Computed values

Crystal & Space group & System & Method & Remark & Result & experiment \\
\hline
calcium telluride (CaTe) & P6$_3$/mmc & - & r2SCAN & - & density 3.478 g/cm³; mean distance to the nearest neighbour 3.120 Å; mean distance from Ca to its 4 nearest neighbours 3.131 Å & CaTe (B1, Fm-3m): density = 4.33 g/cm³ \\
pyrite-type SnO2 & Pa-3 & +2.25% shear strain between [110] and [001] & PBEsol & - & energy relative to the unstrained cell 1.938 meV/atom; shear stress 2.475 GPa & - \\
Mg4 Se1 Te3 & R3m & - & rSCAN & - & calculated smallest direct gap 2.500 eV & - \\
Ag1 Cu1 Hg1 S4 Sn1 & I$\bar{4}$ & - & LDA & without LO-TO splitting & top optical phonon 334 cm⁻¹ & - \\
Al2BAs3 & Imm2 & -0.5% biaxial strain in the (100) plane & PBEsol+D3 & - & energy relative to the unstrained cell 0.696 meV/atom; mean in-plane stress, positive in tension -1.087 GPa & - \\
Ca6 F1 N1 Pb2 & Fm$\bar{3}$m & - & r2SCAN & - & volume 23.7 Å³ per atom & - \\
Ba2 O6 Sb1 Tl1 & I4/m & - & PBEsol & without LO-TO splitting & top optical phonon 671 cm⁻¹ & - \\
Ge2SSe3 & P-1 & - & r2SCAN+rVV10 & - & lowest optical phonon at the zone centre (negative if imaginary) 82.22 cm⁻¹ & - \\
MoSi2-type Ti$_2$Pd & I4/mmm & [100] axis strained uniaxially by -2.25% & LDA & - & volume 15.0 Å³ per atom & unstrained Ti2Pd (I4/mmm): volume = 16.00 Å³/atom (diffraction) \\
Hf3 S2 Se3 Te1 & P1 & - & rVV10 & - & lowest optical phonon at the zone centre (negative if imaginary) 50.95 cm⁻¹ & - \\
Cd2 Hg1 Te4 Zn1 & P$\bar{4}$m2 & - & Stillinger-Weber (force field) & - & volume 32.4 Å³ per atom & - \\
Cd1 P3 Sb1 Si2 Zn1 & P1 & - & HSE06 & - & energy of formation -0.20 eV per atom & - \\
Sn5HgSe6 & C2/m & - & optB88-vdW & - & density of states within about 0.4 eV of the Fermi level 0.300 states/eV per atom & - \\
CsAuTeSe2 & C2/c & - & PBEsol+D3(BJ) & - & energy of formation -0.42 eV per atom & - \\
Ir1 La1 P2 Pt1 & I$\bar{4}$m2 & - & HSE06 & - & lowest optical phonon at the zone centre (negative if imaginary) 69.17 cm⁻¹ & - \\
magnesium boron nitride (Mg$_3$BN$_3$) & P4/mmm & - & mBJ & doubtful & hole mass (harmonic mean over directions) 1.168 m_e & - \\
Ba1 Sc2 Te4 & Cccm & - & WC & - & calculated smallest direct gap 1.504 eV & - \\
Ag4 Al1 Zn2 & Cmmm & - & r2SCAN & doubtful & density of states within about 0.2 eV of the Fermi level 0.319 states/eV per atom & - \\
beta-B2O3 & Cmc21 & - & r2SCAN+D3(BJ) & - & calculated band gap 9.44 eV & B2O3 (phase not stated): band gap = 9.0 eV \\
La1 O2 Y1 & R$\bar{3}$m & - & PBEsol+U & - & volume 20.3 Å³ per atom & - \\
B1 Cu1 Hg1 S4 Zn1 & I$\bar{4}$ & - & r2SCAN & without LO-TO splitting & top optical phonon 627 cm⁻¹ & - \\
Pd1 Pt7 Zr1 & Fmm2 & - & EAM (force field) & - & bulk modulus 207 GPa & - \\
Be2 Mg1 S2 Se1 & Cc & - & PBEsol & - & calculated smallest direct gap 2.849 eV & - \\
C1 N1 Nb2 & P6$_3$/mmc & - & PBEsol+DMFT & - & largest lasting moment of a d shell in the paramagnet 0.076 μB; largest instantaneous moment of a d shell 1.641 μB; mass enhancement of the quasiparticles 1.083 & - \\
Ge2 S2 Sb2 Te3 & R3m & - & OFR2 & - & mean electron mass 0.26 electron masses & - \\
C1 N3 Zr4 & Pm$\bar{3}$m & - & MACE-MPA-0 (machine-learned potential) & without LO-TO splitting & top optical phonon 407 cm⁻¹ & - \\
wurtzite GaP & P63mc & at 1.5 GPa & PBEsol+D4 & - & static permittivity 11.9 & GaP (zincblende, F-43m) at ambient pressure: static permittivity = 11.1 (298 K) \\
CaLaZn4 & F-43m & - & N12 & - & density of states within about 0.2 eV of the Fermi level 0.548 states/eV per atom & - \\
La2 Mg1 O6 Si1 & I4/m & biaxially strained by +1.2% in the (001) plane & DD-r2SCANH+SOC & - & calculated smallest direct gap 6.006 eV & - \\
Cu1 Sc1 Ti4 & P4/mmm & - & r2SCAN & - & density 4.754 g/cm³; mean distance to the nearest neighbour 2.763 Å; lattice constant a 2.896 Å; lattice constant c 12.49 Å; mean distance from the Ti site to its first shell of neighbours 2.922 Å & - \\
BaMg3Te4 & P4/mmm & - & MACE-MPA-0 (machine-learned potential) & without LO-TO splitting & top optical phonon 268 cm⁻¹ & - \\
Al1 Br3 Cl3 Rb1 & P1 & - & HSE06 & doubtful: it includes the strain energy of another functional's geometry & energy of mixing from RbAlBr6 and RbAlCl6 in the P1 structure 6.826 meV/atom & - \\